When CsGeVF6 (No. 1) is calculated with r²SCAN+U, the Vzz(Cs) is -4.48 ×10²¹ V/m², the EFG asymmetry parameter η at the Cs site is 0.32, the absolute value of the nuclear quadrupole coupling constant of cesium is 0.372 MHz, the highest Cs NQR frequency is 0.079 MHz, the Vzz(Ge) is -16.3 ×10²¹ V/m² and the EFG asymmetry parameter η at the Ge site is 0.21.
We ran r2SCAN on Ca2Mn2Ge2N (No. 12) and found that its N 2p electron count per atom (filled states) is 4.6 and its normalized first moment of the occupied N 2p projected density of states about EF is -3.52 eV.
We ran r2SCAN on V2RuPt (Cmmm) and found that its shear elastic modulus is 122 GPa, its E-modulus is 314 GPa, its Poisson ratio (ν) is 0.29, its mass density is 12 g/cc, its bulk modulus under hydrostatic loading is 244 GPa and its universal elastic anisotropy (AU) is 0.50.
When La2Ni4AuSi3 (No. 115) is calculated with r2SCAN, the Au 5d electron count per atom (filled states) is 9.6, the normalized first moment of the occupied Au 5d projected density of states about EF is -5.24 eV, the Si 3p electron count per atom (filled states) is 3.1 and the normalized first moment of the occupied Si 3p projected density of states about EF is -3.20 eV.
We ran r²SCAN+rVV10 on RbKThBr6 (No. 163) and found that its absolute value of the nuclear quadrupole coupling constant of potassium is 0.900 MHz, its highest K NQR frequency is 0.450 MHz, its Vzz(Th) is 2.14 ×10²¹ V/m², its EFG asymmetry parameter η at the Th site is 0.00, its absolute value of the nuclear quadrupole coupling constant of thorium is 161 MHz and its highest Th NQR frequency is 48.4 MHz.
We ran r2SCAN on NbVMoRu (No. 216) (remark: metallic, and in good metals electrons carry most of the heat) and found that its K/μ is 2.20, its longitudinal wave velocity is 6.47 km/s, its shear wave velocity is 3.45 km/s, its mean acoustic wave velocity is 3.85 km/s, its characteristic Debye temperature Θ is 465 K and its theoretical minimum κL is 1.2 W/(m K).
We ran r²SCAN with spin–orbit coupling on Cs2AcScTe4 (No. 10) and found that its spin splitting ΔEVB is 0.00 meV, its valence-band linear Rashba/Dresselhaus spin-splitting coefficient is 0.00 eV Å, its SOC-induced conduction-band spin splitting is 0.00 meV and its conduction band spin splitting parameter αc is 0.00 eV Å.
We ran r2SCAN on Mg2Au8Sb (No. 12) and found that its Bader partial charge averaged over Mg sites is 1.64 e, its Bader partial charge averaged over Au sites is -0.48 e and its Bader partial charge averaged over Sb sites is 0.57 e.
When Na2LiNpO4 (No. 10) is calculated with r2SCAN, the magnetisation μ0M is 0.23 T.
We ran r2SCAN on TlNpTiO6 (No. 149) and found that its NN Ti–O separation is 1.97 Å, its NN Np–O separation is 2.01 Å and its NN Tl–O separation is 2.84 Å.
We ran r2SCAN on Sc4O5 (No. 87) and found that its real part of the dielectric function at 633 nm is -3.2 and its imaginary relative permittivity (2nk) at 633 nm is 2.0.
We ran r²SCAN+U on Fe2GeO5 (Cmcm) and found that its ΔE to next VB (same spin) is 0.00 eV.
When KPuO2(AsO4) (P-1) is calculated with r2SCAN, the valence-band effective DOS at 300 K is 7.1e+20 cm⁻³, the ΔE to next VB (same spin) is 0.02 eV and the separation of the valence-band edges of the two spin channels is 0.41 eV.
We ran r²SCAN+U on LaMnO4 (No. 14) and found that its total magnetic moment per atom is 0.33 μB per atom.
We ran r²SCAN+rVV10 on Cs5AtCl4 (I4/m) and found that its E_hull is 67 meV per atom, its mass density is 3.73 g/cc and its SOC-corrected formation energy is -2.107 eV/atom.
When Hf2V3Mn (No. 166) is calculated with r2SCAN, the Curie point temperature is 620 K, the mean-field transition temperature TMF is 1110 K, the θCW is -1750 K and the bandwidth of the spin-wave dispersion is 598 meV.
When YbMgH4 (No. 36) is calculated with r2SCAN, the volume per atom is 10.6 Å^3/atom.
We ran r2SCAN on BaSnGe (No. 194) and found that its ε″ (interband, 3 eV) is 17 and its ε″ (interband, 5 eV) is 7.2.
We ran r²SCAN+U on HfVF6 (No. 225) and found that its volume per atom is 16.9 Å^3/atom. In experiments on it, the volume is 16.25 Å³/atom (diffraction).
When Hf6P2S (C2/m) is calculated with r2SCAN, the NN Hf–S separation is 2.47 Å and the NN Hf–P separation is 2.66 Å.
We ran r2SCAN on Hf2V2Rh (I4/mmm) and found that its Drude plasma energy ħΩ_p is 1.96 eV, its Fermi velocity vF (rms) is 1.74 ×10⁵ m/s, its resistivity–mean free path product (ρλ) is 26.2 ×10⁻¹⁶ Ω m², its smallest principal plasma frequency is 1.64 eV, its highest plasma frequency ωp in any direction is 2.09 eV and its ρλ product along the best axis is 23.7 ×10⁻¹⁶ Ω m².
When AsSeS (No. 12) is calculated with r²SCAN+rVV10, the As 4s electron count per atom (filled states) is 1.9, the DOS-weighted average of E − E_VBM over occupied As 4s states is -10.34 eV, the As 4p electron count per atom (filled states) is 2.7, the DOS-weighted average of E − E_VBM over occupied As 4p states is -4.45 eV, the Se 4p electron count per atom (filled states) is 4.3 and the DOS-weighted average of E − E_VBM over occupied Se 4p states is -2.75 eV.
When Sr2IrSbN (No. 123) is calculated with r²SCAN+rVV10, the real part of the dielectric function at 633 nm is -1.2 and the imaginary relative permittivity (2nk) at 633 nm is 5.6.
When KPdF4 (No. 63) is calculated with HSE06, the maximum magnitude of the atomic-sphere moment μ(Pd) is 0.55 Bohr magnetons.